crystal & symmetry & theory & cell volume per atom [Å³ per atom] & experiment \\
\hline
hexagonal Zr$_{5}$Sn$_{3}$Si & P6$_{3}$/mcm & r2SCAN meta-GGA & 21.3 & - \\
orthorhombic U$_{9}$B$_{2}$N$_{9}$ & Cmmm & r2SCAN meta-GGA & 13.9 & - \\
orthorhombic BaAu$_{2}$As$_{4}$ & Fddd & r2SCAN meta-GGA & 26.6 & - \\
LiNiN & P-6m2 & DFT (PBE) & 13.0 & - \\
tetragonal Y$_{2}$BeC$_{2}$ & I4/mmm & r2SCAN meta-GGA & 15.4 & - \\
hexagonal neodymium mononitride & P6$_{3}$mc & DFT (PBE) & 20.2 & NdN (Fm-3m): volume 16.58 Å³/atom (diffraction) \\
rhombohedral TlYTe$_{2}$ & R-3m & r2SCAN+rVV10 & 34.1 & - \\
tetragonal MgCd$_{4}$TeSe$_{4}$ & I-4 & r2SCAN meta-GGA & 29.4 & - \\
orthorhombic magnesium molybdate & Amm2 & HSE06 hybrid DFT & 27.6 & MgMoO4 (C2/m): volume 13.23 Å³/atom (293 K, diffraction) \\
tetragonal TlSn$_{2}$Br$_{5}$ & I4/mcm & HSE06+D3 & 30.9 & - \\
orthorhombic Ba$_{4}$FeO$_{5}$ & Pmmm & r2SCAN+U+rVV10 & 18.9 & - \\
triclinic SbNH$_{3}$Cl$_{7}$ & P1 & r2SCAN+D4 & 20.6 & - \\